Dy2O2Se (P-3m1) | DFT (r2SCAN) | bulk modulus B_0: 123 GPa
Zn3AlSbTe3 (Pmn21) | DFT (r2SCAN) | bulk modulus B_0: 51 GPa
LiNbO3-type TiNiO3 | r2SCAN+U | bulk modulus B_0: 198 GPa
stannite CuZn2GaSe4 (I-42m) | DFT (r2SCAN) | bulk modulus B_0: 67 GPa
BeSiN2 (P-42c) | r2SCAN+rVV10 | bulk modulus B_0: 245 GPa
DyBO3 (R-3c) | DFT (r2SCAN) | bulk modulus B_0: 154 GPa
NF3·HF (Cm) | r2SCAN+rVV10 | bulk modulus B_0: 9 GPa
IrRu6W (P-6m2) | DFT (r2SCAN) | bulk modulus B_0: 343 GPa
KLaP2S6 (P21/c) | r2SCAN+rVV10 | bulk modulus B_0: 29 GPa
Y3LaSrGe3O13 (P63) | DFT (r2SCAN) | bulk modulus B_0: 128 GPa
Fe10MnTa9Sb10 (P-4m2) | DFT (r2SCAN) | bulk modulus B_0: 174 GPa
MnReB4 (Pmmn) | DFT (r2SCAN) | bulk modulus B_0: 268 GPa
In2Si2O7 (P41212) | DFT (r2SCAN) | bulk modulus B_0: 180 GPa
Li11O6 (P63/mmc) | DFT (r2SCAN) | bulk modulus B_0: 84 GPa
CrB2 (R-3m) | DFT-PBEsol | bulk modulus B_0: 300 GPa; vs experiment: CrB2 (P6/mmm): bulk modulus = 230 GPa (powder, high-pressure X-ray diffraction)
Ti4ScN4 (I4/m) | DFT (r2SCAN) | bulk modulus B_0: 226 GPa
Sr2K3P (R-3m) | DFT (r2SCAN) | bulk modulus B_0: 8 GPa
GaFe2Sc (I4/mmm) | DFT (r2SCAN) | bulk modulus B_0: 106 GPa
GaLaC3 (P6/mmm) | DFT (r2SCAN) | bulk modulus B_0: 132 GPa
Mn4GeSi3 (P21) | DFT (r2SCAN) | bulk modulus B_0: 167 GPa
karrooite (Ti2MgO5) | DFT (r2SCAN) | bulk modulus B_0: 178 GPa; vs experiment: bulk modulus = 165 GPa (karrooite, pseudobrookite type, ordered cations, isothermal, K' fixed at 4, high-pressure X-ray diffraction)
Sb2TeO8 (P21/c) | r2SCAN+rVV10 | bulk modulus B_0: 142 GPa
Lu3SmO6 (Ia-3) | DFT (r2SCAN) | bulk modulus B_0: 159 GPa
Ti18Sc17N36 (I-4m2) | DFT-PBEsol | bulk modulus B_0: 249 GPa
β-FeBiO3 | r2SCAN+U | bulk modulus B_0: 181 GPa; vs experiment: FeBiO3 (R3c): bulk modulus = 100 GPa (powder, synchrotron XRD in a diamond anvil cell at room temperature)
Al5Co6Si (Cmmm) | DFT (r2SCAN) | bulk modulus B_0: 193 GPa
LaSb3Te7Se2 (C2221) | DFT (r2SCAN) | bulk modulus B_0: 17 GPa
As2S3 (P-3m1) | r2SCAN+rVV10 | bulk modulus B_0: 43 GPa; vs experiment: As2S3 (amorphous): bulk modulus = 13 GPa (adiabatic)
CuSbSe (Pbcn) | r2SCAN+rVV10 | bulk modulus B_0: 60 GPa
CsNaCaI3Br (Pmc21) | DFT (r2SCAN) | bulk modulus B_0: 15 GPa
Nb2CaCN2 (P63/mmc) | DFT (r2SCAN) | bulk modulus B_0: 232 GPa
Ga2La2PbSrO8 (P21) | DFT (r2SCAN) | bulk modulus B_0: 94 GPa